Computed values

Compound & Symmetry & Case & Functional & Remark & Result & measured \\
\hline
tetragonal CuBaTeF & P4/nmm, No. 129 & at the r²SCAN equilibrium geometry & r2SCANh & - & calculated electronic band gap 1.87 eV & band gap = 2.3 eV \\
BaHo2CuO5 & Pnma & - & HSE06 & - & ε_inf 4.19 & - \\
hexagonal lutecium & P63/mmc, No. 194 & - & optB86b-vdW & - & bulk elastic modulus 50 GPa & bulk modulus = 47.6 GPa (hcp, 300 K) \\
orthorhombic disilver chromate & - & - & BLYP & it relaxed far from the starting structure & E_form -1.23 eV/atom & formation enthalpy = -712.1 kJ/mol (298 K) \\